Simulation summary

With r2SCAN+rVV10, we obtain for CoMnSe2 (P-4m2) a mean atomic volume of 22.6 Å^3/atom. Calculations on MnV₄O₅ (Cm, #8) with r2SCAN+U yield a mean atomic volume of 10.9 Å^3/atom. As measured, Hf4CuSi4 (C2/m) has a volume of 16.43 Å³/atom (296 K, diffraction). Calculations on Hf₄CuSi₄ (C2/m, #12) with r2SCAN yield a mean atomic volume of 16.3 Å^3/atom. As measured, LiPO3 (P21/c) has a volume of 11.91 Å³/atom (diffraction). With HSE06, we obtain for LiPO3 (I-42d) a mean atomic volume of 11.5 Å^3/atom. With PBE, we obtain for RbMgSb (P4/nmm) a mean atomic volume of 34.8 Å^3/atom. Experiment gives WO2 (P21/c) a volume of 11.09 Å³/atom (diffraction). With r2SCAN+U, we obtain for monoclinic WO2 (P21/c) a mean atomic volume of 11.4 Å^3/atom. Calculations on Li5Mg2Ge (P4/mmm) with HSE06 yield a mean atomic volume of 17.5 Å^3/atom. In the lab, MnCrO4 (Cmcm) shows a volume of 12.84 Å³/atom (298 K, diffraction). With r2SCAN+U, we obtain for MnCrO₄ (Pca2₁, #29) a mean atomic volume of 9.8 Å^3/atom. Calculations on rhombohedral Ni₃C with PBE yield a mean atomic volume of 9.9 Å^3/atom. With r2SCAN, we obtain for Mo₃SeS₃ (R3̄, #148) a mean atomic volume of 19.5 Å^3/atom. With r2SCAN+U, we obtain for TlFeF₆ (P3̄1c, #163) a mean atomic volume of 13.7 Å^3/atom. With r2SCAN, we obtain for Co(OH)F (Pmn2₁, #31) a mean atomic volume of 8.9 Å^3/atom. Calculations on Cs2SrCaBr6 (Fm-3m) with r2SCAN+rVV10 yield a mean atomic volume of 38.6 Å^3/atom. Calculations on FePdF₅ (P1̄, #2) with r2SCAN yield a mean atomic volume of 12.8 Å^3/atom. With PBEsol, we obtain for BaGaGe₅ (C2, #5) a mean atomic volume of 24.5 Å^3/atom. Calculations on Ti3O4 (P21/m) with PBE yield a mean atomic volume of 9.4 Å^3/atom. With HSE06, we obtain for LiScO₂ (I4₁/amd, #141) a mean atomic volume of 10.1 Å^3/atom. As measured, NaSO2 (P2/c) has a volume of 15.05 Å³/atom (diffraction). With r2SCAN+rVV10, we obtain for NaSO2 (P2/c) a mean atomic volume of 14.3 Å^3/atom. With PBE, we obtain for Y₄Pd₃Sb₈ (P4̄2m, #111) a mean atomic volume of 24.9 Å^3/atom. Calculations on TlCu2InTe4 (I-4) with r2SCAN yield a mean atomic volume of 30.9 Å^3/atom. With PBE, we obtain for Cs₃AgTe (Cmc2₁, #36) a mean atomic volume of 59.1 Å^3/atom. With r2SCAN+rVV10, we obtain for Mn₅Se₂S₃ (R3m, #160) a mean atomic volume of 22.3 Å^3/atom. In experiments on MgCuAs (P4/nmm), the volume is 16.31 Å³/atom (diffraction). With r2SCAN, we obtain for MgCuAs (P63mc) a mean atomic volume of 16.3 Å^3/atom. Calculations on CuTaS₂ (R3m, #160) with r2SCAN yield a mean atomic volume of 16.3 Å^3/atom. As measured, TlCl (Pm-3m) has a volume of 29.68 Å³/atom (diffraction). Calculations on TlCl (P2₁3, #198) with r2SCAN+rVV10 yield a mean atomic volume of 29.9 Å^3/atom. Calculations on Cs₃LiPb₄ (R3m, #160) with r2SCAN yield a mean atomic volume of 53.5 Å^3/atom. Calculations on Lu3PtAu2In3 (P-62m) with r2SCAN yield a mean atomic volume of 21.4 Å^3/atom. With r2SCAN, we obtain for ThP₂ (Pnma, #62) a mean atomic volume of 21.1 Å^3/atom. Calculations on SrLuMn₄P₄ (P4/mmm, #123) with r2SCAN yield a mean atomic volume of 17.2 Å^3/atom. In experiments on InBO3 (R-3c), the volume is 10.36 Å³/atom (296 K, diffraction). With r2SCANh, we obtain for calcite-type InBO₃ a mean atomic volume of 10.4 Å^3/atom. Calculations on LuO(OH) (P2₁/m, #11) with r2SCAN+D4 yield a mean atomic volume of 10.3 Å^3/atom. Calculations on KVTeO₆ (P3, #143) with r2SCAN+rVV10 yield a mean atomic volume of 14.6 Å^3/atom.